Crystal & Symmetry & System & experimental value & Theory & Remark & Cell volume per atom [Å³/atom] \\
\hline
NiZr$_{2}$AsP & P6$_{3}$/mmc, #194 & - & - & vdW-DF3-opt2 & - & 16.6 \\
SnIBr$_{2}$ & C2/m, #12 & -3% biaxial strain in the (001) plane & - & rev-vdW-DF2 & - & 40.2 \\
AlKS$_{2}$ & C2, #5 & - & - & GGA-PBEsol & - & 29.7 \\
GaZn$_{2}$Y$_{3}$ & P$\bar{3}$m1, #164 & +0.8% biaxial strain in the (0001) plane & - & GGA-PBEsol & - & 22.2 \\
VMgSe$_{2}$ & C2/m, #12 & - & - & LDA & - & 18.6 \\
Ta$_{2}$AgNaN$_{4}$ & P1, #1 & at 4 GPa & - & CHGNet 0.3.0 (machine-learned potential) & - & 14.9 \\
Pd6AlSn & Amm2 & - & - & GGA-PBEsol & - & 15.0 \\
Pb$_{2}$GeZnTe$_{4}$ & Cmmm, #65 & - & - & PET-OMat-S (machine-learned potential) & - & 31.6 \\
C$_{4}$HClN$_{2}$S$_{2}$ & P2$_{1}$/c, #14 & at 1.5 GPa & C4HClN2S2 (P21/c) at ambient pressure: volume = 16.40 Å³/atom (100 K, diffraction) & vdW-DF2 & - & 15.5 \\
Li$_{4}$Sc$_{3}$Si$_{4}$ & Immm, #71 & - & - & GAM & - & 14.9 \\
V$_{2}$MgO$_{2}$F$_{8}$ & C2/m, #12 & -1% biaxial strain in the (001) plane & - & PET-OMAD-S+D3(BJ) (machine-learned potential) & - & 13.8 \\
HgGeSe & Pmn21 & - & - & r²SCAN & doubtful: it relaxed to a cell whose proportions differ from the given one's by over 8% & 27.7 \\